Calculated properties

hybrid DFT (HSE06) gives VNi2Ga3 (P4/mmm) a calculated Eg of 0.0 eV.
hybrid DFT (HSE06) predicts that cubic antiperovskite Sr3GeO (keeping the Sr3SnO lattice) has a calculated Eg of 0.4 eV.
hybrid DFT (HSE06) gives MgAgSe2O6 (C2/m) ([100] axis strained uniaxially by +2.4%) a calculated Eg of 0.0 eV.
QSGW gives hexagonal diamond Si (biaxially strained by +3% in the (10-10) plane) a calculated Eg of 0.7 eV. In experiments on unstrained Si (4-layer polytype, P63/mmc), the band gap is 1.2 eV (optical transmission).
HISS gives Hf2NbBi (P4/mmm) a calculated Eg of 0.0 eV.
DD-r2SCANH predicts that alpha-GeTe (+1% (0001) biaxial strain, out-of-plane dimension fixed) has a calculated Eg of 0.8 eV. Experiment gives unstrained GeTe (R3m) an optical gap of 0.8 eV (crystalline, approximate absorption edge, probably Burstein-shifted above the true gap).
DFT (LDA) gives alpha-AgAlO2 (biaxially strained by +2.4% in the (10-10) plane) a calculated Eg of 1.4 eV. In experiments on unstrained AgAlO2 (R-3m), the optical gap is 3.6 eV (powder, diffuse reflectance).
GW (G0W0 from r2SCAN) gives InAl5N4As2 (R3) (biaxially strained by +1.6% in the (0001) plane) a calculated Eg of 2.0 eV.
hybrid DFT (HSE06) gives SrYAgTe3 (Cmcm) a calculated Eg of 1.5 eV.
HSE12 predicts that W2InGaO8 (Imm2) (P = 1.5 GPa) has a calculated Eg of 0.0 eV.
hybrid DFT (HSE06) predicts that CdGaAsS (R3m) (biaxially strained by -2% in the (0001) plane) has a calculated Eg of 1.5 eV.
hybrid DFT (HSE06) predicts that Li2GeTe3 (Imm2) has a calculated Eg of 0.6 eV.